Crystal, Space group, Case, Method, Remark, Result, lab value
Cd4TeSe3, "P-43m, No. 215", in the unit cell of Hg4TeSe3, PET-OMAD-S (machine-learned potential), without LO-TO splitting, highest optical phonon frequency at Γ 169 cm-1, -
zirconium diselenide (ZrSe2), "P-3m1, No. 164", in the unit cell of PtSe2, PBE+D3(BJ), -, calculated band gap 0.0 eV, "unstrained ZrSe2 (1T, P-3m1): band gap 1.1 eV"
strontium lanthanum hafnium oxide SrLa2Hf3O9, "P-3m1, No. 164", -, GGA-PBE, -, calculated band gap 0.0 eV, -
zirconium nitride (ZrN), "P6_3/mmc, No. 194", -1% axial strain in the [0001] direction, r²SCAN, -, lowest ω_opt(Γ) (< 0 if imaginary) 132.1 cm-1, -
bismuth manganese vanadium oxide BiMn2VO7, "Cm, No. 8", biaxially strained by -2% in the (001) plane, GGA-PBE, -, net spin moment 0.7 μ_B/atom, -
PdNiGeSi, P4mm, -0.8% biaxial strain in the (100) plane, PET-OMat-S (machine-learned potential), -, volume 14 Å³ per atom, -
PbSnCO, "P3m1, No. 156", -, LDA, -, lowest ω_opt(Γ) (< 0 if imaginary) 46.26 cm-1, -
tantalum indium sulfide TaInS2, "P6_3/mmc, No. 194", -, r²SCAN, without LO-TO splitting, highest optical phonon frequency at Γ 395 cm-1, -
LaLuTa2O8, P2, -, r²SCAN, -, "calculated direct gap Eg,dir 4.647 eV", -
intermetallic MnAl4, "Im-3m, No. 229", in the unit cell of MnGa4, GGA-PBE, doubtful, DOS within ~0.4 eV of EF 0.445 states/eV per atom, -
ilmenite-type magnesium metastannate, -, -, GW (G₀W₀@PBEsol), -, calculated band gap 4.6 eV, "MgSnO3 (phase not stated): optical gap 3.38 eV (film, direct allowed, spray-deposited from 1:1 Mg:Sn solution, annealed at 500 C, Tauc plot)"
intermetallic RhCo4Ni, "Cm, No. 8", biaxially strained by +3% in the (001) plane, PET-OMat-S (machine-learned potential), -, strain energy 16.74 meV/atom; ⟨σ∥⟩ (tension positive) 7.155 GPa, -
yttrium manganese oxide Y4Mn9O17, "P1, No. 1", -, PBE+U, -, largest on-site spin moment 4.580 μ_B, -
WMoS3Se, P3m1, "+2% biaxial strain in the (0001) plane, other dimensions held", GW (G₀W₀@PBEsol), -, calculated band gap 1.1 eV, -
scandium indium nitride ScInN2, "R-3m, No. 166", "+3% equibiaxial strain in (11-20), other strain components zero", GGA-PBEsol, -, ⟨σ∥⟩ (tension positive) 12.30 GPa, -
monoclinic GaAlO3, "C2/m, No. 12", -, GGA-PBEsol, -, hole effective mass mh* harmonically averaged over directions 4.088 m_0, -
aluminum bismuth iron oxide AlBiFe2O6, "R3, No. 146", +1.5% axial strain in the [0001] direction, GGA-PBEsol, -, average transverse strain -0.390 %, -
AlBAs2, "I2_12_12_1, No. 24", -2% axial strain in the [001] direction, r²SCAN, -, "hole effective mass mh* harmonically averaged over directions 0.251 m_0; strain energy 2.609 meV/atom; σ (uniaxial, tension positive) -2.262 GPa", -
Mg3BiPAs2, P-6m2, at 0.5 GPa, GGA-PBEsol, -, volume 29 Å³ per atom, -
lanthanum lutetium aluminum oxide LaLuAl2O6, "R32, No. 155", -, MACE-MPA-0 (machine-learned potential), -, lowest ω_opt(Γ) (< 0 if imaginary) -109.5 cm-1, -
strontium titanium hafnium oxide SrTi2HfO6, "P4/mmm, No. 123", -, MACE-MPA-0 (machine-learned potential), -, E_f -2.9 eV atom⁻¹, -
yttrium scandium indium nitride YSc6InN8, "C2/m, No. 12", -, PET-OMAD-S (machine-learned potential), without LO-TO splitting, highest optical phonon frequency at Γ 636 cm-1, -
gold (Au), -, -, PBE+D3, -, volume 17 Å³ per atom, volume 16.96 Å³/atom (diffraction)
TlScF4, P4/mmm, -, PBE0, -, "calculated direct gap Eg,dir 6.673 eV", -